{"formula": "MnFePt6Ni", "sg": "No. 42", "xc": "HSEsol", "computed band gap [eV]": 0.00}
{"formula": "anti-PbCl2-type Rb2Te", "xc": "HSE12s+SOC", "computed band gap [eV]": 2.33, "experiment": "Rb2Te (phase not stated): band gap 3.3 eV"}
{"formula": "Ga2Te5 (1 0 1) surface", "sg": "No. 87", "case": "10.3 Å thin film", "xc": "N12-SX", "computed band gap [eV]": 1.52, "experiment": "Ga2Te5 (I4/m): smallest direct gap 1.36 eV (film, optical absorption corrected for scattering)"}
{"formula": "Zr2PtNi2 (1 0 0) surface", "sg": "No. 127", "case": "6.9 Å thin film", "xc": "r2SCAN", "computed band gap [eV]": 0.00}
{"formula": "hcp Sn (11-20) surface", "case": "8.4 Å thin film", "xc": "r2SCAN", "computed band gap [eV]": 0.00, "experiment": "bulk Sn (α, Fd-3m): band gap 0.0 eV (300 K)"}
{"formula": "LaCo2Ga5 (0 1 0) surface", "sg": "No. 71", "case": "10.2 Å thin film", "xc": "HSE06", "computed band gap [eV]": 0.00}
{"formula": "Pd2AsTe (0 1 0) surface", "sg": "No. 14", "case": "12.9 Å thin film", "xc": "HSE06", "computed band gap [eV]": 0.00}
{"formula": "NaLiCO3", "sg": "P63/mmc", "xc": "HSE06", "computed band gap [eV]": 4.78}
{"formula": "CaMg2P2O8", "sg": "No. 147", "xc": "BEEF-vdW", "computed band gap [eV]": 5.15}
{"formula": "KLiTiCrSe4", "sg": "No. 10", "xc": "HSE06", "remark": "doubtful", "computed band gap [eV]": 1.46}
{"formula": "SnTe5", "case": "(100) slab, thickness t ≈ 11 Å", "xc": "PBEsol+SOC", "computed band gap [eV]": 0.00}
{"formula": "TiCoGe (1 0 0) surface", "sg": "No. 62", "case": "9.2 Å thin film", "xc": "HSE06", "computed band gap [eV]": 0.00}
{"formula": "TaOI2", "sg": "No. 12", "case": "2D sheet, 1 layer thick", "xc": "mTASK", "computed band gap [eV]": 1.63}
{"formula": "MgZnGa (11-20) surface", "sg": "No. 187", "case": "8.7 Å thin film", "xc": "HSE06", "computed band gap [eV]": 0.00}
{"formula": "ScTiAg4 (1 1 0) surface", "sg": "No. 123", "case": "9.7 Å thin film", "xc": "HSE06", "computed band gap [eV]": 0.00}
{"formula": "MgZnAgF5", "sg": "No. 36", "xc": "PBEsol", "computed band gap [eV]": 1.62}
{"formula": "Ag2Cu7 (1 1 0) surface", "sg": "No. 139", "case": "7.7 Å thin film", "xc": "HSE06", "computed band gap [eV]": 0.00}
{"formula": "RbCa2Cl5 (1 0 0) surface", "sg": "No. 71", "case": "6.3 Å thin film", "xc": "HSE12", "computed band gap [eV]": 5.55}
{"formula": "BaVAsO6", "sg": "No. 149", "xc": "HSE06", "computed band gap [eV]": 2.97}
{"formula": "ordered W0.8Mo0.2S1.4Se0.6", "sg": "No. 8", "case": "2D sheet, 2-layer", "xc": "HSE06+D3(BJ)", "computed band gap [eV]": 1.77}
{"formula": "V2CrRh5", "sg": "No. 38", "xc": "optB86b-vdW", "remark": "not the ground state", "computed band gap [eV]": 0.00}
{"formula": "CsAgSe4 (1 0 0) surface", "sg": "No. 19", "case": "8.6 Å thin film", "xc": "PBEsol+D3(BJ)", "computed band gap [eV]": 0.52, "experiment": "bulk CsAgSe4 (P212121): band gap 1.63 eV (optical diffuse reflectance)"}
{"formula": "LiBaInCl6 (11-20) surface", "sg": "No. 149", "case": "6.6 Å thin film", "xc": "PBEsol", "computed band gap [eV]": 3.18}
{"formula": "BaMgPdAl (11-20) surface", "sg": "No. 160", "case": "8.9 Å thin film", "xc": "HSE06", "computed band gap [eV]": 0.00}